At the PBEsol level, LiAg2SO4F (P-42m) shows a one-third of the trace of the high-frequency dielectric tensor of 3.522 and a mean long-wavelength refractive index of 1.877. According to r²SCAN, tetragonal AlGaBaS$_4$ (P4/nbm, no. 125) has a one-third of the trace of the high-frequency dielectric tensor of 4.317, a mean long-wavelength refractive index of 2.078 and a birefringence (n$_e$ − n$_o$) of 0.132. According to AK13, monoclinic ZrLi$_2$K$_2$Se$_4$ (C2/m, no. 12) has a one-third of the trace of the high-frequency dielectric tensor of 4.851 and a mean long-wavelength refractive index of 2.203. When Cs2ZnCl4 (Pnma) is measured, the refractive index is 1.6 (at 589 nm, greatest principal value). At the HLE16 level, tetragonal cesium tetrachlorozincate (I4/mmm, no. 139) shows a one-third of the trace of the high-frequency dielectric tensor of 2.391, a mean long-wavelength refractive index of 1.546 and a birefringence (n$_e$ − n$_o$) of -0.025. At the r²SCAN level, triclinic Al$_2$Be$_2$Si$_2$P$_5$N (P1, no. 1) (-2.4% uniaxial deformation along [100]) (remark: doubtful) shows a one-third of the trace of the high-frequency dielectric tensor of 8.620 and a mean long-wavelength refractive index of 2.936. At the PBEsol level, triclinic InScRb$_2$I$_2$Br$_4$ (P-1, no. 2) shows a one-third of the trace of the high-frequency dielectric tensor of 4.256 and a mean long-wavelength refractive index of 2.063. According to PBEsol, Cs2LiOCl (P4/mmm) has a one-third of the trace of the high-frequency dielectric tensor of 3.204, a mean long-wavelength refractive index of 1.790 and a birefringence (n$_e$ − n$_o$) of -0.107. In the lab, BAs (F-43m) at ambient pressure shows a refractive index of 3.29 (at 657 nm, Fabry-Perot interference). At the PBEsol level, cubic boron arsenide (at 6 GPa) shows a one-third of the trace of the high-frequency dielectric tensor of 9.722, a mean long-wavelength refractive index of 3.118 and a birefringence (n$_e$ − n$_o$) of 0.000. According to r²SCAN, CuAu5As2 (I4/mmm) (remark: doubtful) has a one-third of the trace of the high-frequency dielectric tensor of 12.85 and a mean long-wavelength refractive index of 3.584. At the r²SCAN level, BaAlGaSe4 (Ama2) shows a one-third of the trace of the high-frequency dielectric tensor of 5.005 and a mean long-wavelength refractive index of 2.237. According to r2SCAN+D3(BJ), rhombohedral ordered Rb$_{0.8}$K$_{0.2}$H (R-3m, no. 166) (biaxially strained by -3% in the (0001) plane) has a one-third of the trace of the high-frequency dielectric tensor of 2.669, a mean long-wavelength refractive index of 1.634 and a birefringence (n$_e$ − n$_o$) of 0.005. According to PBEsol, cubic cobalt phosphoselenide (P2$_1$3, no. 198) (remark: doubtful) has a one-third of the trace of the high-frequency dielectric tensor of 23.84 and a mean long-wavelength refractive index of 4.882.